First-principles data

HSE gives wurtzite GaAs (space group P6_3mc) a theoretical widest gap near the Fermi level of 1.452 eV and a theoretical gap between filled and empty levels of 1.452 eV. When GaAs (cubic, F-43m) is measured, the band gap is 1.4 eV (298 K).
BLYP predicts that the (101) surface of Cr5Al (space group P4/mmm) (10.9 Å film) (remark: doubtful) has a theoretical band gap of 0.00 eV.
HSE gives ordered In0.125Ga0.125Al0.75Sb (space group Cm) a theoretical band gap of 1.22 eV.
GAM gives Nb5Mo4Ru(101) (space group P4/mmm) (12.5 Å film) a density of states within about 0.2 eV of the Fermi level of 0.865 states/eV per atom.
r2SCAN+SOC gives Nb4SnSe8 (space group F-43m) (remark: doubtful: it includes the strain energy of another functional's geometry) an energy of formation of -0.88 eV per atom.
HSE12s predicts that a substitutional sulfur impurity at the tellurium site in tetradymite-type Sb2SeTe2 (space group R-3m) (1 in 14) has a theoretical widest gap near the Fermi level of 0.389 eV and a theoretical gap between filled and empty levels of 0.389 eV. In the lab, undoped Sb2SeTe2 (R-3m) shows a band gap of 0.34 eV (296 K, optical transmission).
GGA-PBEsol predicts that a (100) film of AgZn2GaS4 (about 11 Å thick ({110} on the underlying tetragonal axes)) has a lattice constant a of 5.494 Å, a lattice constant b of 10.63 Å, a mean distance to the nearest neighbour of 2.259 Å and a height between the outermost atoms of 11.17 Å.
GGA-PBEsol predicts that ordered In0.8Al0.2As0.2Sb0.8 (space group Imm2) has an energy of formation of -0.09 eV per atom.
WC gives AuRhGeSe4 (space group Imma) (remark: doubtful: the gap is so narrow that the bands may be crossed or inverted) a theoretical band gap of 0.06 eV.
r2SCAN+rVV10 predicts that ordered Ba0.5Sr0.25Ca0.25TiO3 (space group I4mm) (remark: doubtful) has a mean electron mass of 0.63 electron masses.
BEEF-vdW gives a neutral aluminum-on-gallium antisite defect in GaAl3N3P (space group Amm2) (64-atom cell, from the pure elements) (remark: doubtful: it includes the strain energy of another functional's geometry) a defect formation energy of -1.29 eV.
r2SCAN+SOC gives ScHf4Zn5(101) (space group P4/mmm) (9.6 Å film) a work function of 3.89 eV.
GGA-PBEsol predicts that the (100) surface of VTaC2 (space group C2/m) (19.4 Å film) has a density of states within about 0.2 eV of the Fermi level of 0.417 states/eV per atom.
HSE gives a (10-10) surface slab of BaCu2Al (about 7 Å thick (on the ordered crystal's own axes), with Co for the outermost Cu) (remark: doubtful) a density of states within about 0.2 eV of the Fermi level of 0.546 states/eV per atom.
DD-r2SCANH predicts that a substitutional iron impurity at the titanium site (site 2 of 2) in HfTi2SiO8 (space group Cmm2) (1 in 4) (remark: doubtful: the moment doesn't fit the electron count, so bands are partly filled on this k-mesh) has a theoretical widest gap near the Fermi level of 0.843 eV, a theoretical gap between filled and empty levels of 0.000 eV, a net spin moment of the cell of 3 μB and a largest spin moment on one atom of 2.935 μB.
r²SCAN predicts that Zr4Se3S (space group C2) has a mean distance from S to its 6 nearest neighbours of 2.698 Å and a mean distance from Se to its 6 nearest neighbours of 2.729 Å.
MACE-MPA-0 (machine-learned potential) gives V4FeGe3 (space group I4/mcm) a lowest optical phonon at the zone centre (negative if imaginary) of 63.81 cm⁻¹.
GGA-PBEsol gives Zr4CoNi3Bi4 (space group P-43m) a transverse speed of sound in a polycrystal of 2.349 km/s and an elastic Debye temperature of 289.4 K.
r²SCAN gives the (110) surface of Sc2Ag2Al (space group Cmmm) (12.6 Å film) a work function of 3.31 eV.
r²SCAN gives a substitutional zirconium impurity at the hafnium site in HfSb (space group P2_13) (1 in 16) a substitution energy of -0.40 eV.
HSE12s predicts that CaPtGe (space group P31m) has a density of states within about 0.4 eV of the Fermi level of 0.345 states/eV per atom.
r²SCAN predicts that Ba2MnAs2O8 (space group P-1) has a theoretical widest gap near the Fermi level of 2.021 eV and a theoretical gap between filled and empty levels of 2.021 eV.
HSE predicts that a sheet of NbFeS5 (space group P21/m) (1 layer) (remark: doubtful: the cells may be in different spin or electronic states, so their differences needn't come from the stated change) has a work function of 5.15 eV.
GGA-PBEsol gives a substitutional sodium impurity at the rubidium site in RbKAgP (space group Amm2) (1 in 8) a substitution energy of 0.11 eV.